Simulation summary

At the DFT (PBEsol) level, CsSnH (P21/m) shows a bulk modulus B of 12 GPa. According to r2SCAN+rVV10, monoclinic Se₄TiW (P2/m, no. 10) (at the lattice parameters of HfWSe₄) has a bulk modulus B of 30 GPa. At the SevenNet-l3i5 (machine-learned potential) level, orthorhombic Al₄AsInP₄ (Imm2, no. 44) shows a bulk modulus B of 72 GPa. According to DFT (PBEsol), cubic RhSi₂ (Fm3̄m, no. 225) has a bulk modulus B of 174 GPa. At the DFT (PBEsol) level, tetragonal Bi₂In₂La₂O (I4/mmm, no. 139) shows a bulk modulus B of 47 GPa. At the SevenNet-0 (machine-learned potential) level, tetragonal Bi₂NiRuTi₂ (I4̄2d, no. 122) shows a bulk modulus B of 103 GPa. At the MACE-MPA-0 (machine-learned potential) level, tetragonal LaPd₆Zr (P4/mmm, no. 123) shows a bulk modulus B of 149 GPa. At the MACE-MPA-0+D3(BJ) (machine-learned potential) level, SeO2 (Fm-3m) shows a bulk modulus B of 149 GPa. According to DFT (PBEsol), rhombohedral AlNi₂PtSc₄ (R3̄m, no. 166) has a bulk modulus B of 113 GPa. At the SevenNet-l3i5 (machine-learned potential) level, rhombohedral Co₄CuGa₂Ni (R3̄m, no. 166) shows a bulk modulus B of 180 GPa. In experiments on CrB2 (P6/mmm), the bulk modulus is 240.2 GPa (single crystal, 300 K, rectangular parallelepiped resonance). At the SevenNet-0 (machine-learned potential) level, AlB2-type chromium diboride (P6/mmm, no. 191) shows a bulk modulus B of 294 GPa. At the r2SCAN meta-GGA level, EuCo4P3 (P4/mmm) shows a bulk modulus B of 132 GPa. At the MACE-MPA-0 (machine-learned potential) level, tetragonal Cd₅OSe₄ (I4̄m2, no. 119) shows a bulk modulus B of 46 GPa. According to PET-MAD-S 1.6 (machine-learned potential), monoclinic As₂Ga₆N₃Sb (Cm, no. 8) has a bulk modulus B of 95 GPa. According to r2SCAN meta-GGA, tetragonal Fe₇Ga (I4/mmm, no. 139) has a bulk modulus B of 168 GPa. At the PET-MAD-S 1.6 (machine-learned potential) level, cubic AgRhSnTi (F4̄3m, no. 216) (remark: doubtful: the cell is unstable against strain in DFT) shows a bulk modulus B of 152 GPa. According to r2SCAN meta-GGA, tetragonal NSc₂Te (P4/mmm, no. 123) has a bulk modulus B of 99 GPa. According to DFT (PBEsol), tetragonal Sb₄Sc₅Se (I4/m, no. 87) has a bulk modulus B of 75 GPa. According to MACE-MPA-0 (machine-learned potential), rhombohedral Al₄PtRu₂ (R3̄m, no. 166) has a bulk modulus B of 180 GPa. According to PET-OMat-S (machine-learned potential), tetragonal trilithium vanadate (I4/mmm, no. 139) (at the lattice parameters of Li₃NbO₄) has a bulk modulus B of 68 GPa. According to PET-OMat-S (machine-learned potential), monoclinic Cd₂LiMgSc₈Zn₄ (P2/m, no. 10) has a bulk modulus B of 61 GPa. According to PET-MAD-S 1.6+D3(BJ) (machine-learned potential), PoAsBr (P3m1) has a bulk modulus B of 36 GPa. According to r2SCAN meta-GGA, Tl2YBiS4 (P2/m) has a bulk modulus B of 48 GPa. At the DFT (PBEsol) level, SrAuBi (P63/mmc) shows a bulk modulus B of 48 GPa. At the DFT (PBEsol) level, orthorhombic CdMgS₂ (Amm2, no. 38) shows a bulk modulus B of 28 GPa. At the rVV10 level, monoclinic chromous bromide (C2/m, no. 12) shows a bulk modulus B of 21 GPa. At the PET-OMat-S (machine-learned potential) level, tetragonal GeSnTe₂ (P4/mmm, no. 123) shows a bulk modulus B of 42 GPa. According to AM05, tetragonal Cl₃CsLi₂ (P4̄m2, no. 115) has a bulk modulus B of 19 GPa. At the MACE-MPA-0+D3(BJ) (machine-learned potential) level, AsSeCl (P21/m) shows a bulk modulus B of 21 GPa. At the r2SCAN meta-GGA level, L12 CrPt₃ (Pm3̄m, no. 221) shows a bulk modulus B of 236 GPa. At the PET-MAD-S 1.6 (machine-learned potential) level, LaRhTl4Si2 (P4/mmm) (remark: doubtful: it relaxed to a cell whose proportions differ from the given one's by over 8%) shows a bulk modulus B of 63 GPa. According to DFT (PBEsol), cubic MgMo₃ (Pm3̄n, no. 223) (at the lattice parameters of Mo₃Zn) has a bulk modulus B of 253 GPa.